Q: What does DFT-PBE give for niobium pentoxide (Pbam)?
A: The volume per atom is 17.6 A^3/atom.
In the lab, Nb2O5 (C2/c) shows a volume of 11.91 Å³/atom (diffraction).

Task: estimate the DFT-PBE result for intermetallic Ni4AgCuSn2 (P4/mmm) (-0.5% strain applied along the [100] axis).
Answer: volume per atom 14.5 A^3/atom

Q: What does DFT-PBEsol give for silver?
A: The volume per atom is 16.7 A^3/atom.
Experimentally, it has a volume of 17.06 Å³/atom (diffraction).

Task: estimate the DFT-PBE result for an ultrathin sheet of ordered W0.5Mo0.5S2.
Answer: unit-cell parameter a 3.187 Å, b lattice parameter 5.521 Å, average distance from each atom to its closest neighbor 2.414 Å and z_max − z_min of the atomic positions 3.134 Å

Task: estimate the SevenNet-0+D3(BJ) (machine-learned potential) result for LiScS2 (P3m1) (+2% biaxial strain in the (0001) plane, other dimensions held).
Answer: strain energy E_s 5.075 meV atom⁻¹ and mean in-plane stress (negative in compression) 1.931 GPa

Task: estimate the DFT (LDA) result for rhombohedral perovskite potassium niobate (+2% strain applied along the [0001] axis).
Answer: volume per atom 12.5 A^3/atom
Experiment gives unstrained KNbO3 (P4mm) a volume of 12.98 Å³/atom (diffraction).

Q: What does DFT-PBE give for the vanadium zirconium germanide VZrGe2 (Cmmm) (P = 5 GPa)?
A: The volume per atom is 16.2 A^3/atom.

Q: What does MACE-MPA-0 (machine-learned potential) give for ordered Mg0.5Zn0.5O (Cm)?
A: The ΔE_f is -2.17 eV per atom.